Calculated properties

ZnCd3Te4 (space group P-43m)
functional: LDA
volume: 31.3 Å³ per atom

InAl2N3 (space group Cmc21)
functional: r2SCAN
volume: 11.9 Å³ per atom

ordered AgAl0.5In0.5 (space group Pmm2, orthorhombic)
functional: PET-OMAD-S (machine-learned potential)
volume: 18.1 Å³ per atom

ordered Sc2Al0.5Ga0.5YN4 (space group Fmmm, orthorhombic)
functional: PBEsol
volume: 11.5 Å³ per atom

HfSnPbCaO6 (space group Pmm2, orthorhombic)
functional: MACE-MPA-0 (machine-learned potential)
volume: 14.1 Å³ per atom

ordered Cd0.5Zn0.5Te0.5Se0.5 (space group Pmm2, orthorhombic)
functional: PBE
volume: 29.6 Å³ per atom

ordered Ga0.8Al0.2As0.2P0.4Sb0.4 (space group Cm, monoclinic)
functional: PBE
volume: 24.8 Å³ per atom

PtRu (space group P-6m2, hexagonal)
functional: PET-OMat-S (machine-learned potential)
volume: 14.7 Å³ per atom

WIn3Al3O12 (space group R3, rhombohedral)
functional: r2SCAN
volume: 11.0 Å³ per atom

ordered Si0.5Ge0.5 (space group Pm, monoclinic)
functional: GFN1-xTB (tight binding)
volume: 23.1 Å³ per atom

cubic perovskite HgCsF3 (space group Pm-3m, cubic)
functional: PBE
volume: 20.4 Å³ per atom
experimental value: volume 19.09 Å³/atom (diffraction)

ordered Sc0.25In0.75N (space group Pm-3m, cubic)
functional: LAK
volume: 12.7 Å³ per atom